First-principles data

Within r²SCAN+SOC, a neutral vanadium-on-Ir antisite defect (next to 11 Ir and 1 V) in Ir$_{8}$V [I4/mmm, no. 139] (V-rich limit, 27-atom supercell) (remark: doubtful: it includes the strain energy of another functional's geometry) is found to have a ΔE$_{f}$ of -1.4 eV.

Within SCAN, a neutral P vacancy defect (site 3 of 3) in Al$_{2}$B$_{2}$P$_{3}$Sb [R3m, no. 160] (supercell size: 32 atoms) is found to have a net spin magnetization integrated over the cell of 1 μ_B and a highest spin magnetic moment among all atomic sites of 0.324 μ_B.

A neutral Sb vacancy defect (site 1 of 4) in AlGa$_{2}$Sb$_{3}$ [Pmm2, no. 25] (24-atom cell, chemical potentials of the pure elements) was studied in DFT-PBEsol (remark: doubtful), where its ΔE$_{f}$ equals 3.0 eV.

TiSrN$_{2}$ [P4/nmm, no. 129] was studied in HSE12+SOC, where its calculated smallest direct gap equals 2.364 eV. Experimentally, it has a band gap of 1.63 eV (polycrystal, optical absorption edge).

wurtz-stannite GaCd$_{2}$AgSe$_{4}$ [Pmn2$_{1}$, no. 31] was studied in DFT-r2SCAN, where its unit cell dimension a equals 8.533 angstrom, its b-axis lattice constant equals 7.263 angstrom and its cell parameter along the c axis equals 6.945 angstrom. In the lab, it shows a = 8.405, b = 7.193, c = 6.843 Å (powder X-ray diffraction, on the paper's own axes).

A (11$\bar{2}$0) slab of CaMg$_{2}$PBi [P3m1, no. 156] (4.5 Å thick) was studied in DFT-PBEsol, where its calculated band gap equals 1.2 eV.

A (001) slab of Fe$_{4}$ScSi$_{2}$ [P4$_{2}$/mnm, no. 136] (9.3 Å thick) was studied in DFT-HSE06, where its calculated band gap equals 0.0 eV.

Within DFT-PBEsol, a (101) slab of BiSm$_{2}$O$_{2}$ [I4/mmm, no. 139] (11.3 Å thick) is found to have an avg. NN distance r$_{NN}$ of 2.431 angstrom, an extent of the slab's atomic coordinates along the surface normal of 10.05 angstrom and a separation of the closest pair of atoms of 2.154 angstrom.

A (11$\bar{2}$0) slab of Nb$_{3}$ZrN$_{4}$ [P$\bar{6}$m2, no. 187] (7.5 Å thick) was studied in DFT-r2SCAN, where its specific surface energy equals 2.7 J/m^2.

Within vdW-DF3-opt2, the (11-20) surface of WB2 [R-3m] (9.0 Å film) (remark: doubtful: it includes the strain energy of another functional's geometry) is found to have a specific surface energy of 3.3 J/m^2.

Ga$_{2}$Ag$_{3}$Au$_{8}$ [Cmmm, no. 65] was studied in DFT-PBEsol, where its mean density of states in a window of roughly ±0.4 eV centred on E$_{F}$ equals 0.301 states/eV per atom.

Within AM05, a (100) slab of ordered TlBr$_{0.8}$I$_{0.2}$ [C2/m, no. 12] (6.8 Å thick) is found to have a specific surface energy of 0.2 J/m^2.

Within DFT-PBEsol, In15HgP8As8 [P1] is found to have a calculated energy separation between the highest filled and lowest empty states of 0.000 eV.

NbSrO$_{3}$ [R$\bar{3}$c, no. 167] was studied in PBEsol+DMFT, where its max. long-lived d moment (PM state) equals 0.152 μ_B, its maximum instantaneous local moment of a d shell equals 1.494 μ_B and its QP mass enhancement equals 1.216.

Li substituting for Ta (site 2 of 2) in 4Hb-tantalum disulfide (1 out of 12) was studied in BEEF-vdW (remark: doubtful: it includes the strain energy of another functional's geometry), where its substitution energy equals 2.4 eV.

Within MS0, a (100) slab of AuLiS$_{2}$ [C2/m, no. 12] (10.1 Å thick) is found to have a calculated smallest direct gap of 1.631 eV.

La$_{2}$SbTe$_{3}$ [P4/nmm, no. 129] was studied in DFT-PBEsol (remark: without LO-TO splitting), where its top zone-centre optical mode equals 159 cm^-1.

Within r²SCAN+SOC, a neutral Au-on-Ag antisite defect (site 3 of 3) in BiAg$_{3}$Au$_{4}$ [Pmma, no. 51] (supercell size: 32 atoms) (remark: doubtful) is found to have a mean density of states in a window of roughly ±0.4 eV centred on E$_{F}$ of 0.273 states/eV per atom.

Cu substituting for Co in cesium cobalt trichloride [P6$_{3}$/mmc, no. 194] (1 out of 6) was studied in DFT-PBEsol, where its mean density of states in a window of roughly ±0.4 eV centred on E$_{F}$ equals 0.641 states/eV per atom, its spin polarization near E$_{F}$ equals -76.39 %, its net spin magnetization integrated over the cell equals 16 μ_B and its highest spin magnetic moment among all atomic sites equals 2.474 μ_B.

A (110) film of Zr3Se (about 8 Å thick, with Sn for the outermost Zr) was studied in DFT-PBEsol, where its mean density of states in a window of roughly ±0.2 eV centred on E$_{F}$ equals 0.613 states/eV per atom.

Ag substituting for Pt (next to 4 Co, 4 Ni and 4 Pt) in Ni$_{2}$Pt$_{2}$Co [I4mm, no. 107] (1 out of 10) was studied in DFT-PBEsol, where its mean density of states in a window of roughly ±0.4 eV centred on E$_{F}$ equals 1.341 states/eV per atom, its spin polarization near E$_{F}$ equals -45.85 %, its net spin magnetization integrated over the cell equals 18 μ_B and its highest spin magnetic moment among all atomic sites equals 1.852 μ_B.

A (110) slab of CuPdV$_{3}$ [I4mm, no. 107] (6.4 Å thick) was studied in HSEsol, where its work function equals 4.7 eV.

Mo$_{5}$V$_{4}$ [C2/m, no. 12] was studied in DFT-r2SCAN, where its cell volume per atom equals 14 Å^3/atom.

Within DFT-r2SCAN, C substituting for O (site 2 of 8) in β-bismuth tantalate (x_C = 6.25%) is found to have a net spin magnetization integrated over the cell of 2 μ_B.